Relaxed structures from a DFT study of Ni on Ti's site in Pb2ZrTiO6 (R3m)

They can include metastable forms and reference structures, such as a clean host or a free molecule. Learned potentials proposed many of the starting structures, and made any amorphous part.

A periodic cell (NiO36Pb12Ti5Zr6, charge -1, net moment 3 μB), relaxed in HSE06 with forces of up to 0.14 eV/Å left:
60
Lattice="5.7339 -6.621 -4.7477 -2.867 8.2762 -4.7477 5.7339 6.621 4.7477" pbc="T T T"
O 4.252 2.452 -7.632
Pb 3.024 4.854 -7.144
Ni 2.867 1.656 -6.329
O 5.719 -1.666 -5.323
O 4.31 0.772 -5.303
O 2.96 3.338 -5.32
O 1.397 5.787 -5.292
O 4.298 5.808 -5.311
O 7.149 5.818 -5.299
Pb 2.835 -1.418 -4.811
Pb 5.527 3.213 -4.796
Pb -2.749 8.243 -4.743
Zr 5.732 -0.027 -3.854
Zr 8.54 4.923 -3.892
Zr 2.844 4.994 -3.858
O 4.165 -0.876 -2.866
O 7.233 -0.878 -2.867
O 5.668 1.731 -2.887
O 1.36 4.044 -2.868
O 4.332 4.033 -2.877
O 2.895 6.718 -2.864
O 8.646 6.693 -2.891
O 1.542 9.049 -2.855
O 4.265 9.028 -2.902
O 7.076 4.07 -2.818
O 7.228 9.035 -2.838
Pb 8.629 1.632 -2.409
Pb 2.946 1.773 -2.436
Pb -0.166 6.614 -2.412
Pb 5.765 6.795 -2.402
Ti 8.639 -1.663 -1.477
Ti 2.921 -1.638 -1.485
Ti 0.014 3.305 -1.474
Ti 5.776 3.351 -1.496
Ti 2.823 8.273 -1.479
O 2.809 -0.015 -0.554
O 8.566 -0.001 -0.581
O 7.113 2.444 -0.554
O 1.398 2.486 -0.56
O 4.269 2.472 -0.588
O 10.02 2.482 -0.58
O 4.29 7.441 -0.578
O 2.925 9.917 -0.569
O 4.282 12.435 -0.566
O 5.679 4.919 -0.537
O 1.455 7.45 -0.538
O 7.17 7.351 -0.535
Pb 5.863 0.025 0.001
Pb 2.885 4.987 0.007
Pb 5.706 9.974 0.004
Zr 2.947 1.652 0.871
Zr 8.659 1.704 0.879
Zr 5.729 6.657 0.874
O 2.793 3.397 1.881
O 8.509 3.384 1.927
O 4.183 5.748 1.87
O 7.182 5.699 1.879
O 5.656 8.381 1.882
O 4.38 10.747 1.853
Pb 5.95 3.395 2.288

A periodic cell (NiO36Pb12Ti5Zr6, charge +1, net moment 1 μB), relaxed in HSE06 with forces of up to 0.16 eV/Å left:
60
Lattice="5.7339 -6.621 -4.7477 -2.867 8.2762 -4.7477 5.7339 6.621 4.7477" pbc="T T T"
O 4.185 2.388 -7.577
Pb 2.92 4.866 -7.145
Ni 2.85 1.655 -6.419
O 4.195 0.828 -5.38
O 2.83 3.237 -5.377
O 5.73 -1.654 -5.313
O 1.43 5.788 -5.313
O 4.309 5.751 -5.311
O 7.154 5.784 -5.304
Pb 2.892 -1.435 -4.781
Pb 0.188 3.193 -4.769
Pb 5.681 3.321 -4.706
Pb 2.9 8.261 -4.743
Zr 8.643 4.971 -3.874
Zr 5.774 -0.004 -3.842
Zr 2.874 4.983 -3.838
O 7.242 -0.866 -2.852
O 4.198 -0.825 -2.888
O 5.719 1.761 -2.87
O 1.355 4.057 -2.878
O 4.39 4.076 -2.874
O 7.11 4.069 -2.9
O 2.886 6.712 -2.873
O 1.484 9.025 -2.872
O 4.212 9.08 -2.88
O 8.566 6.745 -2.829
O 7.277 9.054 -2.838
Pb 2.808 1.544 -2.482
Pb 8.621 1.783 -2.42
Pb 5.826 6.671 -2.432
Pb -0.051 6.777 -2.396
Ti 2.893 -1.694 -1.485
Ti 0.013 3.35 -1.491
Ti 5.721 3.298 -1.474
Ti 2.878 8.288 -1.472
Ti 8.612 -1.651 -1.447
O 2.85 -0.001 -0.575
O 10.065 2.43 -0.578
O 1.401 2.465 -0.556
O 7.171 2.474 -0.571
O 5.764 4.988 -0.61
O 1.421 7.468 -0.568
O 4.299 7.479 -0.573
O 7.214 7.513 -0.635
O 2.862 9.941 -0.577
O 4.287 12.452 -0.578
O 8.604 -0.041 -0.519
O 4.325 2.518 -0.502
Pb 2.837 4.914 0.023
Zr 2.871 1.641 0.857
Zr 8.599 1.7 0.875
Zr 5.686 6.579 0.863
O 7.267 5.8 1.843
O 5.768 8.357 1.834
O 2.821 3.385 1.865
O 8.597 3.419 1.894
O 4.234 5.706 1.888
O 4.357 10.668 1.9
Pb 5.743 3.28 2.339
Pb 5.724 6.673 4.669

A periodic cell (NiO36Pb12Ti5Zr6, charge +2), relaxed in DD-RSH-CAM with forces of up to 0.13 eV/Å left:
60
Lattice="5.7339 -6.621 -4.7477 -2.867 8.2762 -4.7477 5.7339 6.621 4.7477" pbc="T T T"
O 4.158 2.534 -7.672
Ni 2.864 1.836 -6.578
O 2.873 3.369 -5.513
O 5.737 -1.608 -5.321
O 7.164 5.774 -5.289
O 1.405 5.853 -5.307
O 2.176 0.913 -5.199
O 3.564 0.906 -5.215
O 4.337 5.843 -5.247
Pb 5.884 3.316 -4.725
Pb 2.871 8.157 -4.737
Zr 2.864 4.827 -4.007
Zr 5.86 -0.076 -3.778
Zr 8.598 5.131 -3.79
O 4.19 -0.804 -2.897
O 5.703 1.758 -2.882
O 7.11 4.107 -2.875
O 1.298 4.173 -2.901
O 4.407 4.161 -2.879
O 2.85 6.627 -2.9
O 8.581 6.92 -2.907
O 7.308 9.187 -2.908
O 7.275 -0.884 -2.8
O 1.521 9.01 -2.849
O 4.199 9.023 -2.848
Pb 5.722 -3.421 -2.543
Pb 0.33 6.445 -2.508
Pb 5.402 6.4 -2.52
Pb 2.906 1.502 -2.42
Pb 8.627 1.789 -2.39
Pb 2.873 11.593 -2.357
Ti 2.879 -1.673 -1.503
Ti 0.02 3.309 -1.492
Ti 5.727 3.28 -1.477
Ti 8.594 -1.658 -1.437
Ti 2.867 8.312 -1.443
O 2.84 0.016 -0.585
O 7.168 2.511 -0.564
O 10.041 2.524 -0.589
O 1.417 2.558 -0.56
O 5.729 4.989 -0.582
O 1.376 7.486 -0.562
O 4.333 7.466 -0.577
O 4.295 12.428 -0.57
O 8.631 -0.001 -0.537
O 4.299 2.535 -0.543
O 2.867 9.91 -0.539
Pb 2.871 4.761 -0.032
Pb 8.593 4.841 0.018
Pb 5.585 9.946 0.02
Zr 2.914 1.615 0.905
Zr 8.552 1.605 0.896
Zr 5.617 6.547 0.945
O 7.231 5.767 1.846
O 5.732 8.376 1.847
O 2.87 3.393 1.875
O 8.599 3.408 1.876
O 4.234 5.705 1.944
O 4.351 10.737 1.855
Pb 5.736 6.68 4.621

A periodic cell (NiO36Pb12Ti5Zr6, charge +2, net moment 4 μB), relaxed in DD-RSH-CAM with forces of up to 0.10 eV/Å left:
60
Lattice="5.7339 -6.621 -4.7477 -2.867 8.2762 -4.7477 5.7339 6.621 4.7477" pbc="T T T"
O 4.234 2.516 -7.716
Ni 2.875 1.905 -6.654
O 2.86 3.435 -5.435
O 5.7 -1.596 -5.326
O 7.152 5.745 -5.306
O 1.401 5.885 -5.285
O 4.322 5.882 -5.232
O 2.26 0.811 -5.133
O 3.549 0.878 -5.102
Pb 2.854 8.134 -4.755
Pb 5.894 3.321 -4.741
Zr 2.86 4.839 -3.985
Zr 5.844 -0.082 -3.766
Zr 8.599 5.103 -3.82
O 7.259 9.204 -2.957
O 4.213 -0.868 -2.874
O 5.662 1.752 -2.898
O 7.108 4.063 -2.892
O 1.281 4.206 -2.88
O 4.419 4.198 -2.86
O 2.839 6.665 -2.873
O 8.574 6.84 -2.943
O 7.265 -0.899 -2.805
O 1.533 9.026 -2.844
O 4.197 9.004 -2.849
Pb 5.673 -3.354 -2.492
Pb 5.398 6.427 -2.531
Pb 0.329 6.462 -2.521
Pb 8.645 1.806 -2.418
Pb 2.877 11.588 -2.364
Pb 2.888 1.562 -2.339
Ti 2.869 -1.659 -1.512
Ti 0.014 3.325 -1.502
Ti 5.736 3.309 -1.502
Ti 2.867 8.292 -1.455
Ti 8.59 -1.659 -1.441
O 2.853 0.032 -0.594
O 8.629 -0.005 -0.554
O 7.17 2.528 -0.586
O 10.033 2.537 -0.61
O 1.427 2.581 -0.576
O 4.297 2.565 -0.567
O 5.77 5.005 -0.586
O 1.369 7.481 -0.555
O 4.338 7.455 -0.569
O 2.872 9.897 -0.551
O 4.304 12.408 -0.574
Pb 8.607 4.737 0.028
Pb 2.854 4.784 -0.026
Pb 5.576 9.947 0.004
Zr 2.95 1.646 0.907
Zr 8.519 1.582 0.868
Zr 5.627 6.528 0.962
O 5.773 8.367 1.833
O 4.353 10.695 1.84
O 2.868 3.412 1.877
O 8.596 3.389 1.883
O 4.229 5.709 1.948
O 7.219 5.733 1.882
Pb 5.752 6.653 4.619

A periodic cell (NiO36Pb12Ti5Zr6, net moment 4 μB), relaxed in DD-RSH-CAM with forces of up to 0.21 eV/Å left:
60
Lattice="5.7339 -6.621 -4.7477 -2.867 8.2762 -4.7477 5.7339 6.621 4.7477" pbc="T T T"
O 4.16 2.495 -7.63
Pb 2.781 4.83 -7.149
Ni 2.745 1.714 -6.378
O 5.686 -1.619 -5.333
O 4.189 0.891 -5.304
O 2.753 3.364 -5.326
O 1.409 5.834 -5.335
O 4.331 5.802 -5.297
O 7.155 5.762 -5.341
Pb 2.975 -1.724 -4.71
Pb 0.052 3.29 -4.747
Pb 5.804 3.342 -4.717
Pb 2.781 8.209 -4.718
Pb 8.573 8.296 -4.731
Zr 2.898 4.913 -3.897
Zr 8.616 5.004 -3.855
Zr 5.871 -0.059 -3.835
O 4.226 -0.797 -2.915
O 5.659 1.726 -2.893
O 4.355 4.06 -2.881
O 7.056 4.074 -2.907
O 1.28 4.161 -2.877
O 2.723 6.698 -2.895
O 8.488 6.743 -2.882
O 4.21 9.003 -2.86
O 1.499 9.073 -2.899
O 7.206 9.109 -2.912
O 7.313 -0.896 -2.839
Pb 3.134 1.581 -2.469
Pb 0.218 6.532 -2.462
Pb 8.822 1.733 -2.444
Pb 5.791 6.679 -2.374
Ti 2.835 -1.659 -1.477
Ti 8.57 -1.639 -1.476
Ti 0.063 3.313 -1.476
Ti 5.769 3.314 -1.481
Ti 2.871 8.299 -1.481
O 2.899 -0.001 -0.583
O 8.657 -0.006 -0.57
O 4.317 2.487 -0.593
O 7.164 2.522 -0.572
O 10.028 2.526 -0.578
O 5.692 4.952 -0.577
O 4.217 7.433 -0.564
O 1.377 7.469 -0.589
O 7.058 7.489 -0.586
O 2.808 9.915 -0.578
O 4.307 12.437 -0.554
O 1.395 2.526 -0.543
Pb 3.058 4.956 0
Zr 8.525 1.64 0.856
Zr 2.826 1.653 0.877
Zr 5.825 6.635 0.891
O 8.662 3.419 1.835
O 2.959 3.399 1.862
O 4.275 5.73 1.855
O 7.281 5.73 1.876
O 5.666 8.388 1.889
O 4.318 10.681 1.868
Pb 5.576 3.336 2.332

A periodic cell (NiO36Pb12Ti5Zr6, charge -1, net moment 1 μB), relaxed in DD-RSH-CAM with forces of up to 0.16 eV/Å left:
60
Lattice="5.7339 -6.621 -4.7477 -2.867 8.2762 -4.7477 5.7339 6.621 4.7477" pbc="T T T"
O 4.304 2.456 -7.726
Pb 3.029 4.817 -7.141
Ni 2.865 1.646 -6.373
O 2.993 3.292 -5.356
O 5.708 -1.648 -5.341
O 4.266 0.815 -5.347
O 1.409 5.776 -5.31
O 4.298 5.78 -5.322
O 7.146 5.812 -5.289
Pb 2.804 -1.371 -4.813
Pb 5.502 3.201 -4.795
Pb -2.688 8.255 -4.754
Pb -0.023 3.34 -4.713
Zr 5.742 -0.04 -3.853
Zr 8.533 4.927 -3.876
Zr 2.844 5.021 -3.853
O 4.15 -0.865 -2.89
O 7.216 -0.862 -2.869
O 5.656 1.731 -2.909
O 1.355 4.043 -2.893
O 4.323 4.031 -2.897
O 2.88 6.717 -2.866
O 8.639 6.71 -2.864
O 4.285 9.018 -2.885
O 1.576 9.065 -2.87
O 7.078 4.08 -2.796
O 7.262 9.043 -2.815
Pb 8.653 1.627 -2.365
Pb 2.95 1.794 -2.445
Pb -0.155 6.653 -2.405
Pb 5.768 6.771 -2.355
Ti 8.65 -1.676 -1.465
Ti 2.935 -1.636 -1.495
Ti 0.008 3.321 -1.477
Ti 5.781 3.342 -1.5
Ti 2.82 8.288 -1.468
O 2.835 -0.021 -0.578
O 8.561 -0.015 -0.572
O 7.109 2.429 -0.551
O 1.403 2.507 -0.592
O 4.276 2.465 -0.625
O 10.032 2.479 -0.566
O 4.239 7.422 -0.561
O 1.418 7.472 -0.564
O 2.928 9.921 -0.557
O 4.288 12.452 -0.551
O 5.644 4.892 -0.532
O 7.075 7.287 -0.504
Pb 5.894 0.05 0.018
Pb 2.901 4.988 0.023
Zr 2.984 1.675 0.858
Zr 8.68 1.698 0.9
Zr 5.716 6.653 0.905
O 2.812 3.409 1.872
O 8.505 3.364 1.946
O 4.149 5.74 1.887
O 7.168 5.678 1.891
O 5.628 8.384 1.891
O 4.373 10.751 1.855
Pb 5.97 3.396 2.317

A periodic cell (NiO36Pb12Ti5Zr6, charge -1, net moment 3 μB), relaxed in DD-RSH-CAM with forces of up to 0.13 eV/Å left:
60
Lattice="5.7339 -6.621 -4.7477 -2.867 8.2762 -4.7477 5.7339 6.621 4.7477" pbc="T T T"
O 4.244 2.445 -7.646
Pb 3.026 4.856 -7.113
Ni 2.85 1.661 -6.332
O 5.713 -1.67 -5.333
O 4.312 0.779 -5.312
O 2.972 3.339 -5.315
O 1.398 5.788 -5.299
O 4.304 5.809 -5.315
O 7.146 5.823 -5.301
Pb 2.841 -1.409 -4.799
Pb 5.516 3.207 -4.776
Pb -0.031 3.361 -4.719
Pb -2.733 8.231 -4.744
Zr 5.733 -0.026 -3.855
Zr 8.53 4.922 -3.885
Zr 2.847 4.996 -3.855
O 4.162 -0.87 -2.868
O 7.239 -0.871 -2.878
O 5.665 1.728 -2.895
O 4.33 4.033 -2.877
O 1.353 4.054 -2.873
O 2.895 6.723 -2.87
O 8.641 6.693 -2.893
O 4.27 9.028 -2.908
O 7.238 9.027 -2.856
O 1.545 9.051 -2.861
O 7.066 4.067 -2.824
Pb 8.628 1.629 -2.381
Pb 2.944 1.781 -2.415
Pb -0.149 6.612 -2.378
Pb 5.748 6.783 -2.383
Ti 8.64 -1.663 -1.48
Ti 2.926 -1.638 -1.489
Ti 0.011 3.305 -1.476
Ti 5.774 3.35 -1.498
Ti 2.823 8.276 -1.481
O 2.811 -0.023 -0.557
O 8.569 -0.004 -0.588
O 7.109 2.443 -0.568
O 1.394 2.487 -0.574
O 4.268 2.469 -0.592
O 10.021 2.482 -0.588
O 4.286 7.442 -0.582
O 2.926 9.912 -0.575
O 4.286 12.434 -0.575
O 5.681 4.915 -0.545
O 7.155 7.349 -0.55
O 1.457 7.452 -0.548
Pb 5.873 0.028 0.017
Pb 2.885 4.986 0.027
Zr 2.948 1.652 0.878
Zr 8.665 1.71 0.882
Zr 5.727 6.657 0.88
O 4.377 10.745 1.843
O 2.801 3.396 1.876
O 8.511 3.382 1.924
O 4.181 5.747 1.868
O 7.185 5.698 1.867
O 5.653 8.384 1.875
Pb 5.959 3.394 2.305

A periodic cell (NiO36Pb12Ti5Zr6, charge -3, net moment 1 μB), relaxed in DD-RSH-CAM with forces of up to 0.13 eV/Å left:
60
Lattice="5.7339 -6.621 -4.7477 -2.867 8.2762 -4.7477 5.7339 6.621 4.7477" pbc="T T T"
Pb 2.848 1.634 -9.324
O 4.299 2.483 -7.747
Pb 2.82 4.479 -7.2
Ni 2.879 1.497 -5.513
O 7.157 5.777 -5.369
O 4.659 0.904 -5.313
O 1.412 5.806 -5.287
O 5.648 -1.699 -5.236
O 2.833 3.443 -5.232
O 4.345 5.847 -5.227
Pb 3.037 -1.779 -4.723
Pb 0.062 3.273 -4.708
Pb 5.698 3.257 -4.723
Pb 2.743 8.177 -4.724
Zr 5.811 -0.042 -3.857
Zr 8.603 4.91 -3.902
Zr 2.86 4.958 -3.824
O 7.181 9.182 -3.01
O 7.34 -0.889 -2.873
O 5.655 1.729 -2.851
O 7.057 4.061 -2.929
O 8.478 6.63 -2.922
O 2.825 6.747 -2.881
O 1.433 9.001 -2.898
O 4.189 9.038 -2.868
O 4.201 -0.766 -2.849
O 4.342 4.045 -2.831
O 1.318 4.068 -2.84
Pb 3.065 1.481 -2.627
Pb -0.111 6.99 -2.485
Pb 8.782 1.709 -2.416
Pb 5.984 6.75 -2.439
Ti 8.523 -1.681 -1.48
Ti 0.051 3.363 -1.465
Ti 5.754 3.373 -1.482
Ti 2.885 8.231 -1.479
Ti 2.873 -1.686 -1.443
O 8.608 0.014 -0.61
O 7.209 2.564 -0.629
O 9.972 2.563 -0.612
O 5.778 5.006 -0.604
O 6.796 7.6 -0.578
O 2.797 9.911 -0.622
O 4.298 12.362 -0.604
O 2.923 -0.115 -0.481
O 1.346 2.554 -0.485
O 1.512 7.387 -0.54
O 4.171 7.407 -0.506
O 4.464 2.579 -0.432
Pb 2.958 5.111 -0.003
Zr 2.894 1.759 0.735
Zr 8.472 1.655 0.81
Zr 5.793 6.606 0.918
O 8.646 3.431 1.814
O 4.249 5.691 1.828
O 2.905 3.388 1.906
O 7.281 5.781 1.917
O 5.647 8.363 1.906
O 4.324 10.66 1.862
Pb 5.588 3.338 2.353

A periodic cell (NiO36Pb12Ti5Zr6, charge -4), relaxed in DD-RSH-CAM:
60
Lattice="5.7339 -6.621 -4.7477 -2.867 8.2762 -4.7477 5.7339 6.621 4.7477" pbc="T T T"
Pb 2.87 1.632 -9.434
O 4.309 2.486 -7.783
Pb 2.875 4.34 -7.165
O 7.173 5.782 -5.384
O 5.634 -1.657 -5.286
O 4.596 0.986 -5.262
Ni 2.794 1.095 -5.267
O 2.8 3.447 -5.173
O 1.39 5.891 -5.16
O 4.338 5.852 -5.225
Pb 2.857 -1.485 -4.792
Pb 0.159 3.321 -4.766
Pb 5.603 3.164 -4.75
Pb 2.892 8.238 -4.689
Zr 5.775 -0.086 -3.851
Zr 8.599 4.839 -3.924
Zr 2.869 4.99 -3.797
O 7.161 9.097 -3.095
O 8.558 6.615 -3.035
O 7.326 -0.887 -2.894
O 5.616 1.699 -2.872
O 7.091 3.982 -2.903
O 1.492 9.035 -2.915
O 4.287 9.009 -2.913
O 4.179 -0.836 -2.842
O 1.333 4.088 -2.829
O 4.375 4.054 -2.841
O 2.876 6.768 -2.839
Pb 6.05 7.012 -2.574
Pb 3.04 1.509 -2.523
Pb -0.351 6.945 -2.482
Pb 8.744 1.677 -2.404
Ti 8.534 -1.686 -1.474
Ti 0.044 3.355 -1.474
Ti 5.764 3.399 -1.519
Ti 2.854 8.216 -1.464
Ti 2.922 -1.706 -1.442
O 2.866 9.925 -0.657
O 2.889 0.006 -0.599
O 8.611 -0.025 -0.635
O 7.125 2.409 -0.641
O 10.048 2.44 -0.622
O 5.844 4.967 -0.576
O 6.732 7.732 -0.595
O 4.301 12.425 -0.56
O 1.397 2.587 -0.517
O 4.382 2.579 -0.53
O 4.141 7.398 -0.464
O 1.463 7.458 -0.517
Pb 2.937 5.075 0.001
Zr 2.957 1.75 0.769
Zr 8.521 1.836 0.808
Zr 5.767 6.645 0.884
O 4.255 5.683 1.813
O 2.878 3.401 1.891
O 7.203 5.653 1.894
O 5.715 8.351 1.917
O 4.329 10.654 1.885
O 8.669 3.316 2.095
Pb 5.705 3.463 2.36

A periodic cell (NiO36Pb12Ti5Zr6, charge -4), relaxed in DD-RSH-CAM with forces of up to 0.13 eV/Å left:
60
Lattice="5.7339 -6.621 -4.7477 -2.867 8.2762 -4.7477 5.7339 6.621 4.7477" pbc="T T T"
Pb 2.866 1.628 -9.433
O 4.305 2.48 -7.785
Pb 2.883 4.334 -7.166
O 7.17 5.782 -5.38
O 5.637 -1.676 -5.27
O 4.687 1.003 -5.284
Ni 2.811 1.194 -5.278
O 2.803 3.424 -5.17
O 4.334 5.847 -5.232
O 1.396 5.897 -5.168
Pb 2.854 -1.502 -4.79
Pb 5.621 3.156 -4.752
Pb 0.139 3.306 -4.76
Pb 2.905 8.238 -4.687
Zr 5.773 -0.086 -3.858
Zr 8.596 4.84 -3.915
Zr 2.872 4.983 -3.8
O 7.162 9.103 -3.09
O 8.557 6.618 -3.027
O 7.326 -0.884 -2.887
O 4.173 -0.829 -2.854
O 5.612 1.701 -2.868
O 7.096 3.982 -2.887
O 1.491 9.028 -2.909
O 4.294 9.012 -2.913
O 1.333 4.092 -2.825
O 4.378 4.059 -2.837
O 2.883 6.762 -2.844
Pb 6.038 7.026 -2.577
Pb 3.045 1.507 -2.507
Pb -0.34 6.937 -2.498
Pb 8.737 1.657 -2.412
Ti 8.532 -1.685 -1.475
Ti 0.045 3.351 -1.476
Ti 5.758 3.397 -1.522
Ti 2.856 8.203 -1.459
Ti 2.928 -1.707 -1.442
O 2.872 9.924 -0.652
O 2.896 0.016 -0.611
O 8.607 -0.023 -0.632
O 7.12 2.403 -0.636
O 10.039 2.446 -0.62
O 5.834 4.945 -0.558
O 6.664 7.741 -0.599
O 4.293 12.443 -0.568
O 1.401 2.575 -0.525
O 4.366 2.557 -0.549
O 1.495 7.439 -0.507
O 4.129 7.379 -0.461
Pb 2.925 5.075 0.009
Zr 2.958 1.742 0.771
Zr 8.524 1.842 0.806
Zr 5.753 6.644 0.881
O 4.248 5.686 1.826
O 2.879 3.398 1.886
O 7.216 5.682 1.874
O 5.699 8.361 1.914
O 4.328 10.671 1.895
O 8.667 3.337 2.085
Pb 5.699 3.447 2.377

A periodic cell (NiO36Pb12Ti5Zr6, charge +1, net moment 5 μB), relaxed in DD-RSH-CAM with forces of up to 0.18 eV/Å left:
60
Lattice="5.7339 -6.621 -4.7477 -2.867 8.2762 -4.7477 5.7339 6.621 4.7477" pbc="T T T"
Pb 2.894 1.666 -9.441
O 4.217 2.497 -7.715
Ni 2.872 1.654 -6.423
O 5.729 -1.64 -5.322
O 4.333 0.839 -5.307
O 2.857 3.321 -5.289
O 7.112 5.748 -5.301
O 1.408 5.781 -5.296
O 4.293 5.76 -5.321
Pb 5.836 3.346 -4.685
Pb 0.002 3.368 -4.669
Zr 8.636 4.984 -3.883
Zr 5.758 -0.034 -3.802
Zr 2.898 5.047 -3.824
O 4.211 -0.918 -2.874
O 7.225 -0.93 -2.858
O 5.775 1.737 -2.872
O 1.362 4.132 -2.893
O 4.406 4.107 -2.887
O 7.093 4.06 -2.926
O 8.588 6.671 -2.929
O 1.482 9.011 -2.872
O 7.169 9.025 -2.917
O 4.164 9.112 -2.889
O 2.87 6.752 -2.842
Pb 5.923 -3.286 -2.459
Pb 2.685 1.641 -2.443
Pb 8.512 1.697 -2.39
Pb 5.788 6.622 -2.435
Pb 0.161 6.693 -2.422
Pb 2.984 11.542 -2.404
Ti 2.925 -1.652 -1.473
Ti 8.626 -1.668 -1.463
Ti -0.032 3.344 -1.478
Ti 5.69 3.321 -1.485
Ti 2.9 8.281 -1.466
O 2.853 -0.011 -0.601
O 8.529 -0.009 -0.583
O 1.435 2.535 -0.609
O 4.328 2.512 -0.559
O 7.152 2.512 -0.604
O 10.026 2.523 -0.586
O 5.758 4.984 -0.584
O 1.457 7.447 -0.555
O 4.334 7.489 -0.568
O 2.85 9.919 -0.59
O 4.327 12.358 -0.603
O 7.155 7.42 -0.538
Pb 5.752 0.083 0.001
Pb 2.811 4.894 -0.003
Pb 8.529 4.918 0.087
Zr 8.609 1.637 0.873
Zr 2.893 1.651 0.867
Zr 5.624 6.58 0.941
O 8.517 3.434 1.821
O 4.415 10.653 1.83
O 2.781 3.407 1.855
O 4.155 5.711 1.908
O 7.22 5.771 1.854
O 5.808 8.36 1.866

A periodic cell (NiO36Pb12Ti5Zr6, charge +2), relaxed in HSE06 with forces of up to 0.27 eV/Å left:
60
Lattice="5.7339 -6.621 -4.7477 -2.867 8.2762 -4.7477 5.7339 6.621 4.7477" pbc="T T T"
O 4.16 2.524 -7.649
Ni 2.866 1.814 -6.548
O 2.87 3.365 -5.482
O 5.703 -1.598 -5.32
O 7.165 5.769 -5.287
O 1.413 5.859 -5.283
O 3.588 0.872 -5.164
O 4.33 5.854 -5.231
O 2.169 0.877 -5.141
Pb 5.873 3.318 -4.764
Pb 2.873 8.159 -4.767
Zr 2.865 4.847 -3.997
Zr 5.833 -0.072 -3.797
Zr 8.601 5.107 -3.81
O 4.182 -0.803 -2.876
O 5.676 1.759 -2.878
O 7.111 4.088 -2.872
O 1.3 4.179 -2.883
O 4.407 4.169 -2.862
O 2.844 6.639 -2.877
O 8.587 6.898 -2.893
O 7.308 9.167 -2.885
O 7.264 -0.869 -2.806
O 1.521 9.025 -2.846
O 4.198 9.028 -2.844
Pb 5.713 -3.42 -2.561
Pb 5.436 6.427 -2.554
Pb 0.298 6.471 -2.539
Pb 2.906 1.531 -2.433
Pb 8.622 1.769 -2.429
Ti 2.88 -1.67 -1.513
Ti 8.595 -1.668 -1.451
Ti 0.013 3.308 -1.499
Ti 5.73 3.288 -1.489
Ti 2.866 8.311 -1.453
O 2.827 0.025 -0.572
O 7.174 2.5 -0.557
O 10.037 2.506 -0.576
O 5.763 5.007 -0.59
O 1.349 7.502 -0.56
O 4.355 7.481 -0.573
O 4.297 12.413 -0.56
O 8.637 0.004 -0.543
O 1.419 2.571 -0.532
O 4.294 2.555 -0.52
O 2.866 9.924 -0.531
Pb 2.87 4.783 -0.057
Pb 8.593 4.823 -0.024
Pb 5.598 9.953 -0.017
Zr 2.908 1.624 0.895
Zr 8.561 1.599 0.884
Zr 5.639 6.549 0.927
O 2.855 3.403 1.887
O 8.614 3.394 1.885
O 4.24 5.711 1.931
O 7.228 5.743 1.863
O 5.765 8.371 1.855
O 4.348 10.712 1.863
Pb 5.744 3.322 2.35
Pb 5.74 6.663 4.595

A periodic cell (NiO36Pb12Ti5Zr6, charge +1, atomic moments summing to 0.9 μB), relaxed in HSE06 with forces of up to 0.17 eV/Å left:
60
Lattice="5.7339 -6.621 -4.7477 -2.867 8.2762 -4.7477 5.7339 6.621 4.7477" pbc="T T T"
O 4.222 2.386 -7.533
Pb 2.765 4.81 -7.174
Ni 2.856 1.652 -6.415
O 4.178 0.828 -5.374
O 2.925 3.226 -5.366
O 5.641 -1.62 -5.312
O 1.456 5.758 -5.331
O 4.369 5.758 -5.261
O 7.237 5.844 -5.321
Pb 3.033 -1.441 -4.772
Pb 5.465 3.19 -4.811
Zr 8.535 4.952 -3.865
Zr 5.883 -0.056 -3.837
Zr 2.83 4.986 -3.849
O 4.236 -0.806 -2.894
O 5.616 1.726 -2.885
O 4.317 4.019 -2.884
O 1.305 4.084 -2.858
O 2.858 6.697 -2.86
O 4.269 9.006 -2.863
O 1.533 9.06 -2.879
O 7.318 -0.875 -2.804
O 7.051 4.061 -2.845
O 8.571 6.757 -2.842
O 7.304 9.082 -2.843
Pb 3.113 1.622 -2.489
Pb 8.803 1.711 -2.451
Pb -0.117 6.68 -2.417
Pb 5.719 6.787 -2.437
Ti 2.852 -1.665 -1.485
Ti 8.574 -1.678 -1.461
Ti 0.063 3.314 -1.473
Ti 5.796 3.335 -1.516
Ti 2.845 8.306 -1.469
O 2.922 -0.008 -0.551
O 10.038 2.475 -0.57
O 5.671 4.967 -0.588
O 1.389 7.486 -0.567
O 4.283 7.459 -0.561
O 7.208 7.488 -0.632
O 2.879 9.941 -0.559
O 8.718 -0.018 -0.539
O 1.381 2.506 -0.491
O 4.27 2.51 -0.543
O 7.133 2.45 -0.543
O 4.34 12.429 -0.538
Pb 11.364 -0.034 -0.09
Pb 5.7 0.015 0.007
Pb 3.109 4.912 -0.02
Pb 5.706 9.969 0.001
Zr 5.818 6.651 0.844
Zr 2.847 1.641 0.867
Zr 8.57 1.704 0.851
O 4.32 5.732 1.846
O 2.961 3.388 1.902
O 8.69 3.418 1.879
O 7.286 5.74 1.873
O 5.66 8.378 1.886
O 4.319 10.695 1.871
Pb 5.648 3.365 2.299
